{"compound": "monoclinic Zn5S3Se2", "space_group": "Cm, #8", "system": "neutral interstitial Se, 30-atom cell", "method": "HSE06@PBE", "computed widest gap near the Fermi level [eV]": 2.338, "computed gap between filled and empty levels [eV]": 2.338}
{"compound": "triclinic Pb2SeTe", "space_group": "P1, #1", "system": "neutral Pb-site vacancy (site 6 of 6), 24-atom cell, from the pure elements", "method": "SevenNet-l3i5 (machine-learned potential)", "defect formation energy [eV]": 1.31}
{"compound": "arsenic selenide", "system": "neutral Se-on-As antisite defect (6-fold site) in a sheet, 30-atom cell", "method": "LDA", "work function [eV]": 4.44}
{"compound": "orthorhombic CaCl2", "space_group": "Pnnm", "system": "(010) surface, 16.0 Å film", "method": "HSE06@PBE", "ionization potential [eV]": 8.82}
{"compound": "rhombohedral MgPbSSe(11-20) surface", "space_group": "R3m, #160", "system": "6.1 Å film", "method": "PBE", "ionization potential [eV]": 4.57}
{"compound": "rhombohedral GaAl4As3Sb2", "space_group": "R3m, #160", "method": "HSE06", "computed band gap [eV]": 0.87}
{"compound": "tantalum mononitride", "system": "(10-10)-oriented film, about 8 Å thick", "method": "PBEsol", "density of states within about 0.2 eV of the Fermi level [states/eV per atom]": 0.375}
{"compound": "K2TiF6", "space_group": "P-3m1", "lab value": "volume 14.63 Å³/atom (diffraction)", "method": "PBEsol", "volume [Å³ per atom]": 14.6}
{"compound": "monoclinic Ti3MoSi2C6(100) surface", "space_group": "C2, #5", "system": "9.7 Å film", "method": "PBEsol", "computed band gap [eV]": 0.00}
{"compound": "rhombohedral silver indium telluride", "space_group": "R3m, #160", "method": "PET-OMAD-S (machine-learned potential)", "shear modulus (Hill average) [GPa]": 10.58, "Young's modulus (Hill average) [GPa]": 29.16, "elastic constant C11 [GPa]": 62.02, "elastic constant C12 [GPa]": 38.50, "elastic constant C13 [GPa]": 26.28, "elastic constant C33 [GPa]": 56.20}
{"compound": "trigonal NaCaLaI6", "space_group": "P312, #149", "method": "PET-OMat-S+D3(BJ) (machine-learned potential)", "elastic constant C44 [GPa]": 11.01}
{"compound": "hexagonal zirconium mononitride", "space_group": "P63/mmc, #194", "system": "neutral N-site vacancy, 36-atom cell", "method": "PBE", "density of states within about 0.4 eV of the Fermi level [states/eV per atom]": 0.302}
{"compound": "WMoN2", "space_group": "P63/mmc", "system": "P substituting for N, 1 in 16", "method": "LDA", "density of states within about 0.4 eV of the Fermi level [states/eV per atom]": 0.399}
{"compound": "orthorhombic SnSiO4(010) surface", "space_group": "Cmmm, #65", "system": "6.4 Å film", "method": "PBEsol", "electron affinity [eV]": 5.93}
{"compound": "bcc molybdenum(001) surface", "system": "11.1 Å film", "lab value": "work function 4.4 eV (single crystal, (001) face)", "method": "r2SCAN", "work function [eV]": 3.81}
{"compound": "TiO2(B)", "space_group": "C2/m", "system": "(100) surface, 17.6 Å film", "lab value": "TiO2 (rutile, P42/mnm): mean surface energy 2.2 J/m² (anhydrous surface)", "method": "rigid-ion Morse (force field)", "surface energy [J/m²]": 1.31}
{"compound": "monoclinic In2GaAlP4(010) surface", "space_group": "Cm, #8", "system": "8.0 Å film", "method": "HSE06@PBE", "electron affinity [eV]": 3.52}
{"compound": "orthorhombic TaNbP2", "space_group": "Imm2, #44", "method": "PET-MAD-S 1.6 (machine-learned potential)", "bulk modulus [GPa]": 170}
{"compound": "hexagonal La2O3", "space_group": "P-3m1", "lab value": "La2O3 (C-form, Ia-3): optical gap 5.6 eV (film, onset of strong absorption, UV absorption edge)", "method": "PBEsol", "computed smallest direct gap [eV]": 3.859}
{"compound": "triclinic SiGe3N4O2", "space_group": "P1, #1", "system": "neutral O-site vacancy (next to 2 Ge), 30-atom cell", "method": "HSE06@PBE", "computed widest gap near the Fermi level [eV]": 4.227, "computed gap between filled and empty levels [eV]": 4.227}
{"compound": "HfZrSeS3", "system": "two-dimensional crystal", "method": "PBEsol", "ionization potential [eV]": 5.99}
{"compound": "rhombohedral MgScAlO4", "space_group": "R3m, #160", "system": "under +0.5% of biaxial strain in the (0001) plane (on the ordered crystal's own axes)", "method": "HSE03", "computed widest gap near the Fermi level [eV]": 5.582, "computed gap between filled and empty levels [eV]": 5.582}
{"compound": "rhombohedral silver antimony telluride", "system": "neutral Li interstitial defect, 28-atom cell", "method": "PBE", "density of states within about 0.4 eV of the Fermi level [states/eV per atom]": 0.247}
{"compound": "trigonal RuCu2Al6", "space_group": "P-3m1, #164", "method": "PBEsol", "lattice constant a [Å]": 4.036, "lattice constant c [Å]": 10.23}
{"compound": "Hf3GeO8", "space_group": "P-43m", "system": "neutral Hf vacancy, 24-atom cell", "method": "PBEsol", "net spin moment of the cell [μB]": 4, "largest spin moment on one atom [μB]": 0.538}
{"compound": "LaSbOSe2", "space_group": "P4/nmm", "system": "(100) surface, 4.1 Å film", "method": "PBE", "ionization potential [eV]": 5.57}
{"compound": "tetragonal NaAlGe", "space_group": "P4/nmm, #129", "system": "neutral Na-site vacancy, 24-atom cell", "method": "PBEsol", "density of states within about 0.4 eV of the Fermi level [states/eV per atom]": 0.188}
{"compound": "TaNb2N3", "space_group": "P-6m2", "system": "under +1.5% of biaxial strain in the (0001) plane", "method": "r2SCAN", "density of states within about 0.4 eV of the Fermi level [states/eV per atom]": 0.112}
{"compound": "β-Sn", "space_group": "I41/amd", "system": "(001) surface, 11.3 Å film", "lab value": "Sn (I41/amd): work function 4.38 eV (average of many determinations)", "method": "PBEsol", "work function [eV]": 4.10}
{"compound": "orthorhombic Pb2SnSe3(100) surface", "space_group": "Immm, #71", "system": "6.4 Å film", "lab value": "Pb2SnSe3 (alloy, Fm-3m): band gap 0.1 eV (film, doped, 2 K, infrared Landau-level magneto-spectroscopy)", "method": "r2SCAN", "computed band gap [eV]": 0.00}
{"compound": "alpha-lead(II) fluoride(001) surface", "system": "15.3 Å film", "method": "PBEsol", "electron affinity [eV]": 2.05}
{"compound": "monoclinic Li2Ga2SeS3", "space_group": "Cm, #8", "method": "PBEsol", "highest zone-centre vibration of the computed cell [cm⁻¹]": 488.6, "energy of mixing from LiGaS2 and LiGaSe2 in the R3m structure [meV/atom]": 25.60}